Crystal, Space group, Case, Functional, Remark, Result, lab value
Zn₂AsI, "I-42d, tetragonal", -, GGA-PBEsol, -, heat of formation -0.34 eV/atom, -
PbSnTeSe, "P2₁/m, monoclinic", -, mBEEF, doubtful: it includes the strain energy of another functional's geometry, heat of formation -0.36 eV/atom, -
Y2ZrAs3, I4/mmm, -, PET-OMAD-S (machine-learned potential), -, heat of formation -1.44 eV/atom, -
Ca₂IrPt₃, "R-3m, rhombohedral", -, optB88-vdW, -, incompressibility 144 GPa, -
CuBaF₃, "Pm-3m, cubic", -, PET-MAD-S 1.6 (machine-learned potential), without LO-TO splitting, highest Γ-point phonon frequency 366 1/cm, -
Ag₂CuAl, "Pmmm, orthorhombic", -, GGA-PBEsol, -, aggregate shear-wave velocity VS 1.931 km/s; ΘD (elastic) 263.9 K, -
Ga3AlPAs3, Pmm2, -, GGA-PBEsol, -, heat of formation -0.37 eV/atom, -
lead metastannate (PbSnO₃), "R-3c, rhombohedral", -, DFT-LDA, -, calculated min. direct gap 2.320 eV, "PbSnO3 (Fd-3m): band gap 2.8 eV (powder, UV-vis diffuse reflectance)"
BaCaZn, "P4/mmm, tetragonal", -, r²SCAN, -, a 3.928 Å; c-axis lattice parameter 14.26 Å; mass density 3.663 g cm⁻³; mean NN distance 3.340 Å, -
Ti₃FeRh₂, "P4/mmm, tetragonal", lattice fixed to that of Zr₃FeRh₂, PBEsol+DMFT, -, maximum long-time d-shell magnetic moment in the paramagnetic phase 1.056 μ_B; largest instantaneous d-shell magnetic moment 2.008 μ_B; mass enhancement m*/m 1.782, -
aluminum orthoarsenate (AlAsO₄), "Cmmm, orthorhombic", -, PET-OMat-S+D3(BJ) (machine-learned potential), -, isotropic shear modulus μ (Hill approximation) 142.1 GPa; Young's modulus (Voigt–Reuss–Hill average) 350.1 GPa; ΔE relative to I-4 -65.30 meV per atom; VRH Poisson's ratio 0.231; vL (polycrystal) 9.003 km/s; aggregate shear-wave velocity VS 5.322 km/s, -
zirconium monosulfide (ZrS), "P4/nmm, tetragonal", +1.6% biaxial strain parallel to (110), TM, -, mean density of states in a window of roughly ±0.2 eV centred on EF 0.696 states/eV per atom; strain energy 8.639 meV per atom; average in-plane stress (σxx + σyy)/2 (tensile > 0) 4.584 GPa, -